Calculated properties

At the WC level, Cu9NiPt2 (P4/mmm) (remark: doubtful) shows a density of states within about 0.4 eV of the Fermi energy of 0.478 states/eV per atom.
According to DFT-LDA, PbCdSTe (R3m) has an atomic volume of 25.5 A^3/atom.
At the MACE-MPA-0 (machine-learned potential) level, B2NP (R3m) shows a VRH shear modulus G of 115.1 GPa, a Young's modulus (Voigt–Reuss–Hill average) of 293.6 GPa, an elastic stiffness constant C11 of 327.2 GPa, an elastic stiffness constant C12 of 125.6 GPa, an elastic stiffness constant C13 of 146.8 GPa and an elastic stiffness constant C33 of 521.5 GPa.
According to HSE06@PBE, a 2D form of ordered W0.5Mo0.5Te2 (-1.2% in-plane biaxial strain) has a computed band-gap energy of 1.62 eV.
According to WC+U, MnO (R-3m) has a highest spin moment of any atom of 4.503 μB. Experiment gives it an ordered moment of 4.7 μB (NaCl type, rhombohedrally distorted, for Mn).
According to rev-vdW-DF2, PbSiGe2 (P-4m2) (+1% biaxial strain in the (001) plane, other dimensions held) has a density of states within about 0.2 eV of the Fermi energy of 0.123 states/eV per atom, a ΔE vs. the undeformed cell of 1.865 meV/atom and a mean in-plane stress (negative in compression) of 1.099 GPa.
According to PBE+D3(BJ), Sr2N (R-3m) has a density of states within about 0.2 eV of the Fermi energy of 0.342 states/eV per atom and a mean Fermi speed of 4.424 10⁵ m/s.
At the r²SCAN+rVV10 level, ordered GeSe0.5Te0.5 (Pmn21) ([001]–[010] shear strain: +2.25%) shows an average electron effective mass of 0.35 mₑ.
At the TPSS level, Hf3La4O12 (R-3) (keeping the La4Ti3O12 lattice) shows an average electron effective mass of 1.26 mₑ.
According to EAM (force field), NiPtZr2 (P4/mmm) (remark: doubtful: it relaxed to a cell whose proportions differ from the given one's by over 8%) has an elastic stiffness constant C44 of 69.93 GPa, a VRH Poisson's ratio of 0.369, a longitudinal acoustic velocity (polycrystalline average) of 4.298 km s⁻¹, a speed of sound (shear waves, polycrystal) of 1.956 km s⁻¹ and a ΘD (elastic) of 251.8 K.
At the DFT-LDA level, ZrWC2 (R-3m) shows a mean nearest-neighbour (NN) spacing of 2.209 angstrom, a unit-cell edge length a of 3.156 angstrom, a unit-cell edge length c of 15.51 angstrom and an average distance from the Zr site to its 6 nearest neighbors of 2.288 angstrom.
At the PET-OMat-S (machine-learned potential) level, ordered Cs0.5K0.5Br (P-3m1) shows an elastic stiffness constant C44 of 7.12 GPa.
According to r²SCAN, blue gold (In2Au) has a lowest zone-center optical phonon frequency (negative if imaginary) of 116.2 cm^-1.
At the GGA-PBE level, TiRuPt2Si4 (Pm) (at 12 GPa) shows an atomic volume of 14.0 A^3/atom.
At the r²SCAN level, V2MnBe2O6 (Pnnm) shows a highest spin moment of any atom of 4.440 μB.
According to GGA-PBEsol, WHfCSi (R3m) (-2% equibiaxial strain in (0001)) has a density of states within about 0.2 eV of the Fermi energy of 0.563 states/eV per atom, a mean Fermi speed of 4.067 10⁵ m/s, a ΔE vs. the undeformed cell of 7.952 meV/atom and a mean in-plane stress (negative in compression) of -4.460 GPa.
According to HSE06@PBE, h-BN (P63/mmc) has a computed minimum vertical band gap of 4.841 eV. In experiments on BN (hexagonal (layered), P63/mmc), the smallest direct gap is 6.42 eV (film, 300 K, photocurrent excitation spectroscopy).
According to DFT-LDA, LaIrSi3 (I4mm) has an atomic volume of 17.6 A^3/atom. When it is measured, the volume is 18.04 Å³/atom (diffraction).
At the r²SCAN level, B13Ge2 (R-3m) shows an atomic volume of 9.3 A^3/atom.
According to GGA-PBEsol, Cs4SeS4 (P-43m) (+1.5% equibiaxial strain in (111)) has an atomic volume of 37.3 A^3/atom.
At the rVV10 level, VScBr6 (P-31m) (+2% [1-100] uniaxial strain) shows an atomic volume of 29.8 A^3/atom.
According to GGA-PBEsol, Pb2ScNbO6 (Amm2) has a computed minimum vertical band gap of 2.651 eV. In experiments on Pb2ScNbO6 (alloy, Pm-3m), the band gap is 3.2 eV (optical absorption edge).
According to GGA-PBE, Cu3Ni (R-3m) (+1% equibiaxial strain in (0001)) has an atomic volume of 11.7 A^3/atom.
According to PET-MAD-S 1.6+D3(BJ) (machine-learned potential), ScSbSe2Te (P2/m) has a formation energy per atom of -0.95 eV atom⁻¹.
According to GGA-PBE, AlFe2W (Fm-3m) (keeping the NbFe2Al lattice) has an elastic stiffness constant C12 of 203.4 GPa, an elastic stiffness constant C44 of 121.2 GPa, a highest spin moment of any atom of 0.566 μB and a VRH Poisson's ratio of 0.383.
At the PBE0@PBE level, Al3B5N8 (Pmm2) (at 6 GPa) shows a computed minimum vertical band gap of 5.109 eV.
According to revPBE, PtCo3GeSi3 (Pm) (remark: doubtful) has a density of states within about 0.2 eV of the Fermi energy of 0.376 states/eV per atom.
According to GLLB-SC, CaMg2Bi2 (P-3m1) (-3% uniaxial strain along [11-20]) has a computed minimum vertical band gap of 1.464 eV.
According to r²SCAN+rVV10, CrAgS2 (R3m) (+1% [0001] uniaxial strain) has a computed band-gap energy of 1.09 eV.
According to PET-MAD-S 1.6 (machine-learned potential), Cu3Li (I4/mmm) (-1% equibiaxial strain in (110)) has an atomic volume of 11.4 A^3/atom.
At the rev-vdW-DF2 level, TaWSe2Te2 (P3m1) shows a ρ_calc of 9.078 g/cc, a mean nearest-neighbour (NN) spacing of 2.644 angstrom, a unit-cell edge length a of 3.488 angstrom, a unit-cell edge length c of 27.00 angstrom and an average distance from the Ta site to its 6 nearest neighbors of 2.693 angstrom.
According to GGA-PBE, Ni2CoB3 (C2/m) has a ρ_calc of 7.232 g/cc, a mean nearest-neighbour (NN) spacing of 1.940 angstrom, a unit-cell edge length a of 7.294 angstrom, a lattice constant b of 2.931 angstrom, a unit-cell edge length c of 8.970 angstrom and a lattice angle β of the conventional cell of 90.14 deg.